Task: estimate the DFT-PBE result for SnCSi2O8 (C2, No. 5) (-2.25% biaxial strain in the (001) plane).
Answer: atomic volume 12.3 Å³/atom

Task: estimate the HSE06@PBE result for TaNbO5 (I4mm).
Answer: calculated band gap 3.14 eV

Q: What does PET-OMat-S (machine-learned potential) give for GaP (Pa-3, No. 205)?
A: The heat of formation is -0.25 eV atom⁻¹.
When GaP (cubic, F-43m) is measured, the formation enthalpy is -102 kJ/mol.

Task: estimate the DFT-PBEsol result for Ag (Fm-3m) (-1% uniaxial strain along [001]).
Answer: atomic volume 16.6 Å³/atom
When unstrained Ag (Fm-3m) is measured, the volume is 17.05 Å³/atom (293 K, diffraction).

Task: estimate the DFT-PBE result for InGaN2 (P3m1) (+1.2% uniaxial strain along [1-100]).
Answer: atomic volume 14.0 Å³/atom

Q: What does PET-MAD-S 1.6 (machine-learned potential) give for In2PSb (P4/mmm, No. 123)?
A: The VRH shear modulus G is 34.89 GPa, the E_VRH is 88.77 GPa, the elastic tensor component C11 is 108.8 GPa, the elastic tensor component C12 is 57.89 GPa, the elastic tensor component C13 is 28.78 GPa and the elastic tensor component C33 is 136.5 GPa.

Task: estimate the DFT-PBEsol result for Cs2HgS2O6 (R-3m, No. 166).
Answer: electron band mass 0.44 m0

Q: What does DFT (r2SCAN) give for HgZn3S3Te (Cm, No. 8) (+1.5% uniaxial strain along [001], other dimensions held)?
A: The E_strained − E_unstrained is 1.304 meV/atom and the uniaxial stress (+ tensile, − compressive) is 1.196 GPa.

Task: estimate the PET-OMat-S (machine-learned potential) result for In2GaAl3N6 (Cm, No. 8) (+0.75% biaxial strain in the (001) plane).
Answer: atomic volume 12.6 Å³/atom

Task: estimate the PBE+D3(BJ) result for Mo3ReS8 (P-6m2) (at 3 GPa).
Answer: a 3.117 Å, unit-cell parameter c 23.33 Å, ρ_calc 6.181 g/cc, average nearest-neighbor distance 2.389 Å, distance from sulfur to the closest atom in its first coordination shell 2.388 Å and longest S bond length in the first coordination shell 2.390 Å

Task: estimate the BLYP result for NiAl7 (C2/m) (-2.25% biaxial strain in the (001) plane) (remark: doubtful: the k-mesh, or the interpolation on it, may be too coarse).
Answer: mean density of states in a window of roughly ±0.2 eV centred on E_F 0.387 states/eV per atom

Q: What does SevenNet-0 (machine-learned potential) give for LuSc3Ga2Al2O12 (R3, No. 146) (+1.2% uniaxial strain along [0001])?
A: The atomic volume is 10.8 Å³/atom.